Calculations on In₂GaB₂N₅ (R3m, rhombohedral) with DFT-PBEsol yield an atomic volume of 10.7 A^3/atom.

In experiments on C18H10Cl2O2S2 (P-1), the volume is 11.20 Å³/atom (130 K, diffraction). With HSE06+D3(BJ), we obtain for C18H10Cl2O2S2 (P-1) an atomic volume of 11.1 A^3/atom.

In the lab, InAs (F-43m) shows a volume of 27.79 Å³/atom (diffraction). With DFT-PBEsol, we obtain for InAs (Cmcm, orthorhombic) an atomic volume of 22.9 A^3/atom.

With DFT-r2SCAN, we obtain for Co₂CuAl₄ (R-3m, rhombohedral) an atomic volume of 12.9 A^3/atom.

Measurements on Li2UO4 (Pnma) find a volume of 11.73 Å³/atom (diffraction). Calculations on Li₂UO₄ (Cmmm, orthorhombic) with revPBE0 (remark: doubtful: it relaxed to a cell whose proportions differ from the given one's by over 8%) yield an atomic volume of 13.5 A^3/atom.

With r2SCAN+D3(BJ)-ATM, we obtain for C₁₄H₁₄F₂N₂OZn (P-1, triclinic) an atomic volume of 9.3 A^3/atom.

Calculations on AuCo₂Sn₂ (Pmma, orthorhombic) with DFT (LDA) (remark: doubtful) yield an atomic volume of 15.8 A^3/atom.

Calculations on HfZrPt₂Pd₄ (P4/mmm, tetragonal) with MACE-MPA-0 (machine-learned potential) yield an atomic volume of 16.3 A^3/atom.

With DFT-PBEsol, we obtain for TlAlPo₂ (I4/mcm, tetragonal) (biaxial ε∥ = +4.5%, (001) plane) an atomic volume of 33.6 A^3/atom.

Calculations on In₂ZnSiO₄ (C2/m, monoclinic) (biaxial ε∥ = +4.5%, (001) plane) with DFT-r2SCAN yield an atomic volume of 12.9 A^3/atom.

With DFT-PBEsol, we obtain for K₂CuAuCl₆ (I4/mmm, tetragonal) an atomic volume of 25.0 A^3/atom.

Calculations on InGaSeTe (R3m, rhombohedral) with PET-OMAD-S+D3(BJ) (machine-learned potential) yield an atomic volume of 27.6 A^3/atom.

Calculations on BaSrAgBi (F-43m, cubic) with LAK yield an atomic volume of 37.2 A^3/atom.

With PET-MAD-S 1.6 (machine-learned potential), we obtain for ScRu₂Sb₂ (I4/mmm, tetragonal) an atomic volume of 20.5 A^3/atom.

When SnO2 (P42/mnm) is measured, the volume is 11.91 Å³/atom (diffraction). Calculations on SnO₂ (C2/m, monoclinic) with DFT-r2SCAN yield an atomic volume of 12.8 A^3/atom.

With DFT-r2SCAN, we obtain for NiPt3Si8 (Pm-3m) (+2.4% biaxial strain in the (110) plane) an atomic volume of 15.6 A^3/atom.

With DFT-r2SCAN, we obtain for Bi2RuTiO6 (R-3m) (at 4.5 GPa) an atomic volume of 12.4 A^3/atom.

Calculations on Ba₃ZnTaNbO₉ (P3m1, trigonal) with MACE-MPA-0 (machine-learned potential) yield an atomic volume of 14.3 A^3/atom.

With DFT-PBEsol, we obtain for Sr2PbH8 (C2/m) an atomic volume of 14.8 A^3/atom.

With DFT-PBEsol, we obtain for Cu₂GeSeTe₂ (Cmc2₁, orthorhombic) an atomic volume of 24.5 A^3/atom.

Calculations on La₂AsSe (P4/mmm, tetragonal) with BEEF-vdW yield an atomic volume of 29.4 A^3/atom.

Experiment gives Cr3Pt (Pm-3n) a volume of 13.08 Å³/atom (diffraction). Calculations on A15 Cr₃Pt (Pm-3n, cubic) with r2SCAN-L yield an atomic volume of 12.5 A^3/atom.

When WAlO4 (C2/m) is measured, the volume is 9.78 Å³/atom (diffraction). With DFT-r2SCAN, we obtain for WAlO₄ (P-42₁m, tetragonal) an atomic volume of 10.1 A^3/atom.

Calculations on Ti₄AgAl₅ (P4/mmm, tetragonal) with vdW-DF3-opt1 yield an atomic volume of 16.0 A^3/atom.

With DFT-r2SCAN, we obtain for Ti₂FeCo₉ (P4/mmm, tetragonal) (remark: doubtful) an atomic volume of 11.4 A^3/atom.

In the lab, C8H10ClN3O (P-1) shows a volume of 10.06 Å³/atom (150 K, diffraction). Calculations on C₈H₁₀ClN₃O (P-1, triclinic) with rVV10 yield an atomic volume of 9.9 A^3/atom.

Calculations on Ti₂SnSSe₅ (Cm, monoclinic) with r2SCAN+D3(BJ) yield an atomic volume of 23.2 A^3/atom.

With DFT-HSE06, we obtain for K₂In₂S₃Te (C2, monoclinic) an atomic volume of 32.5 A^3/atom.

Calculations on LaYMn2CSi2 (Cm) with DFT-PBEsol yield an atomic volume of 16.3 A^3/atom.

With PET-MAD-S 1.6 (machine-learned potential), we obtain for VB3 (R-3m) an atomic volume of 7.8 A^3/atom.

With DFT-PBEsol, we obtain for WV3O8 (Cmmm) (-1% biaxial strain in the (001) plane) an atomic volume of 10.0 A^3/atom.

Calculations on Ba₂BiBr (R-3m, rhombohedral) (biaxial ε∥ = -1%, (0001) plane) with DFT-PBEsol yield an atomic volume of 41.3 A^3/atom.